Computed values

DFT (PBEsol) gives LaSb2 (space group Cmcm) a volume of 28.4 Å³ per atom.

r2SCAN+rVV10 predicts that SrTiO₃ (space group P4mm, #99) has a volume of 11.9 Å³ per atom. When SrTiO3 (Pm-3m) is measured, the volume is 11.85 Å³/atom (diffraction).